We ran PET-OMat-S (machine-learned potential) on NiCu3Ag (space group Cm) and found that its ΔHf is 0.09 eV per atom.
When LiNbO3-type ZnSnO3 (space group R3c) (+1.5% uniaxial strain along [0001]) is calculated with HSE06 hybrid DFT, the theoretical energy band gap is 3.05 eV. When unstrained ZnSnO3 (R3c) is measured, the band gap is 3.4 eV.
We ran r2SCAN+SOC on rhombohedral Ag4LiI5 (space group R-3m, rhombohedral) (remark: doubtful: it includes the strain energy of another functional's geometry) and found that its ΔHf is -0.59 eV per atom.
We ran GGA-PBEsol on B20 RuGe (-1% [111] uniaxial strain) and found that its lowest optical phonon frequency at Γ (imaginary shown as negative) is 118.5 cm⁻¹.
When tetragonal Zr2AgAl (space group I4/mmm, tetragonal) (using the Zr2ZnAl cell parameters) is calculated with HSE12s, the D(E) averaged from about 0.2 eV below to about 0.2 eV above EF is 0.655 states/eV per atom and the avg. Fermi velocity vF is 4.637 10⁵ m/s.
We ran GGA-PBEsol on monoclinic Ba2Sn3O8 (space group C2/m, monoclinic) ((001)-plane biaxial strain: +0.75%) and found that its lowest optical phonon frequency at Γ (imaginary shown as negative) is 93.59 cm⁻¹.
We ran r2SCAN+D3(BJ) on MgZnSnO4 (space group Imma) (remark: doubtful) and found that its hole effective mass (harmonic mean over directions) is 1.679 m_0.
When orthorhombic BN (space group Fmm2, orthorhombic) (+4.5% shear deformation between [100] and [010]) is calculated with G0W0+BSE, the Eb (lowest direct exciton) is 0.695 eV, the photon energy of the first optically allowed exciton resonance is 5.838 eV and the refractive index n at 589 nm with electron-hole interaction is 2.088. In experiments on unstrained BN (hBN, P63/mmc), the exciton binding energy is 149 meV (single crystal, optical absorption and cathodoluminescence). In experiments on unstrained BN (zincblende, F-43m), the refractive index is 2.117 (nominally at 540-590 nm).
We ran DFT-LDA on tetragonal Zr2CoAl8 (space group P4/mmm, tetragonal) and found that its volume per atom is 15.8 Å3/atom.
We ran PBEsol+DMFT on RuPt (space group P4/nmm) and found that its theoretical energy band gap is 0.00 eV.
We ran HSE06 hybrid DFT on orthorhombic Ga2AlN2P (space group Imm2, orthorhombic) ((100)-plane biaxial strain: +0.5%) and found that its theoretical energy band gap is 0.98 eV.
When tetragonal SrCa2Si (space group P4/mmm, tetragonal) is calculated with GGA-PBEsol, the bulk modulus is 23 GPa.
We ran r2SCAN meta-GGA on tetragonal Rb2AsOF5 (space group I4mm, tetragonal) ((110)-plane biaxial strain: -0.5%) and found that its lowest optical phonon frequency at Γ (imaginary shown as negative) is 63.58 cm⁻¹, its orientationally averaged electronic relative permittivity εr,∞ is 2.048 and its static refractive index n(0) averaged over directions is 1.431.
We ran GGA-PBEsol on monoclinic AlInGaBSb2As2 (space group Pm, monoclinic) and found that its highest Γ-point phonon frequency of the simulation cell is 526.4 cm⁻¹ and its excess enthalpy over a mechanical mixture of Pm AlInGaBAs4 and Pm AlInGaBSb4 is 22.5 meV atom⁻¹.
We ran PET-OMAD-S (machine-learned potential) on fergusonite YTaO4 (space group C2/c, monoclinic) (+2% [100] uniaxial strain) and found that its volume per atom is 12.2 Å3/atom. Experimentally, unstrained YTaO4 (P2/c) has a volume of 12.25 Å³/atom (diffraction).
We ran HSE06 hybrid DFT on CdHg3SSeTe2 (space group Cm) (remark: doubtful: it includes the strain energy of another functional's geometry) and found that its excess enthalpy over a mechanical mixture of P-42m Cd4SSeTe2 and P-42m Hg4SSeTe2 is 6.458 meV atom⁻¹.
When rhombohedral TaSi3CGe3 (space group R3m, rhombohedral) is calculated with MACE-MPA-0 (machine-learned potential) (remark: without LO-TO splitting), the highest Γ-point phonon frequency is 444 cm⁻¹.
We ran PBEsol+U on cubic Ni2PbO4 (space group Fd-3m, cubic) and found that its D(E) averaged from about 0.4 eV below to about 0.4 eV above EF is 0.180 states/eV per atom, its spin polarisation in the vicinity of the Fermi level is 96.57 % and its maximum spin magnetic moment on a single atom is 1.729 Bohr magnetons.
We ran GGA-PBEsol on Pb2CdSn2S5 (space group R-3m) (remark: without LO-TO splitting) and found that its highest Γ-point phonon frequency is 239 cm⁻¹.
When hexagonal CsLuS2 (space group P63/mmc, hexagonal) is calculated with B3PW91, the theoretical direct band gap is 4.257 eV.
We ran rMGGAC on NbPdGe (space group I4mm) and found that its D(E) averaged from about 0.2 eV below to about 0.2 eV above EF is 0.637 states/eV per atom and its avg. Fermi velocity vF is 3.556 10⁵ m/s.
We ran DFT-LDA on tetragonal Mo2Al (space group I4/mmm, tetragonal) and found that its theoretical energy band gap is 0.00 eV.
When cubic AgGeSb (space group P213, cubic) is calculated with optB88-vdW (remark: doubtful: it includes the strain energy of another functional's geometry), the ΔHf is 0.30 eV per atom.
We ran GGA-PBEsol on Ga3Al2Bi3Sb2 (space group C2) and found that its volume per atom is 30.6 Å3/atom.